Within GAM, RhAsSe in P213 is found to have a volume of 18.7 Å³ per atom.
Within HSE06, Mg3V2O8 (magnesium orthovanadate) in Cmce ((001) biaxial strain, ε = -1%) is found to have a volume of 10.9 Å³ per atom.
RuPdCaSi2 in F222 was studied in rev-vdW-DF2, where its volume equals 17.1 Å³ per atom.
Cs5H3F2 in C2/m was studied in r²SCAN, where its volume equals 29.8 Å³ per atom.
Within r²SCAN, ZnAgNaSiTe4 in I-4 is found to have a volume of 31.4 Å³ per atom.
AlLiCs2Cl6 in P-3m1 was studied in r²SCAN, where its volume equals 27.3 Å³ per atom.
Rh2BaP2 in I4/mmm was studied in GGA-PBEsol, where its volume equals 19.2 Å³ per atom.
Within r²SCAN, Ti2MoAlN2 in Imm2 (at 16 GPa) is found to have a volume of 11.2 Å³ per atom.
Within GGA-PBEsol, SnGe6C in P3m1 (+1.5% strain applied along the [0001] axis) is found to have a volume of 21.5 Å³ per atom.
D1a Ni4W (-1.2% strain applied along the [110] axis) was studied in PET-OMAD-S (machine-learned potential), where its volume equals 11.2 Å³ per atom. When unstrained Ni4W (I4/m) is measured, the volume is 11.67 Å³/atom (diffraction).
Within rVV10, YSeI in Pmmn is found to have a volume of 35.1 Å³ per atom.
Within HSE06, WScMgO4 in Imma is found to have a volume of 11.3 Å³ per atom.
SnInAg6 in P-6m2 was studied in HSE06, where its volume equals 18.9 Å³ per atom.
Within r²SCAN+D3(BJ), ordered HfS1.5Se0.5 in Pm ((100) biaxial strain, ε = -2.25%) is found to have a volume of 22.3 Å³ per atom.
Ir2HfSc in Cmmm was studied in GGA-PBEsol, where its volume equals 16.7 Å³ per atom.
4H-zinc sulfide (+2.4% strain applied along the [11-20] axis) was studied in AM05, where its volume equals 19.6 Å³ per atom. When unstrained ZnS (4-layer polytype, P63mc) is measured, the volume is 19.81 Å³/atom (diffraction).
RhAu3 in Pm-3m was studied in r²SCAN, where its volume equals 16.5 Å³ per atom.
Within OFR2, SnSr4Se5 in R-3m is found to have a volume of 29.3 Å³ per atom.
Pb4SeS2Te in C2/m was studied in HSE06, where its volume equals 29.1 Å³ per atom.
LaAuO2 in R-3m was studied in r²SCAN, where its volume equals 19.4 Å³ per atom.
Within PET-OMat-S (machine-learned potential), AgZrNb in I4mm is found to have a volume of 19.5 Å³ per atom.
GeSi2 in P-3m1 (at a pressure of 1.5 GPa) was studied in GFN1-xTB (tight binding), where its volume equals 22.4 Å³ per atom.
Within HSE06, AlNi2Zr in Fm-3m is found to have a volume of 14.0 Å³ per atom.
Within r²SCAN+rVV10, CuSnF6 in P-1 is found to have a volume of 12.5 Å³ per atom. In the lab, it shows a volume of 13.44 Å³/atom (diffraction).
Within GGA-PBEsol, RhNbZr2 in P4/mmm is found to have a volume of 18.3 Å³ per atom.
LiAgAl2S4 in I-4 was studied in GGA-PBEsol, where its volume equals 20.1 Å³ per atom.
Within r²SCAN, Hf2SrPb2O7 in I4/mmm is found to have a volume of 14.8 Å³ per atom.
ordered In0.5Al0.5N in P3m1 ((11-20) biaxial strain, ε = -0.5%) was studied in OFR2, where its volume equals 12.9 Å³ per atom.
Within MACE-MPA-0 (machine-learned potential), Ta2NaKO6 in Fm-3m ((001) biaxial strain, ε = -3%) is found to have a volume of 12.3 Å³ per atom.
TaBi2NaO6 in R3 ((10-10) biaxial strain, ε = +3%) was studied in SevenNet-l3i5 (machine-learned potential), where its volume equals 15.5 Å³ per atom.
Ir3ScC in Pm-3m was studied in GGA-PBEsol, where its volume equals 13.7 Å³ per atom.
ordered Mg0.5Cd0.5Y in P4mm was studied in GGA-PBEsol, where its volume equals 26.0 Å³ per atom.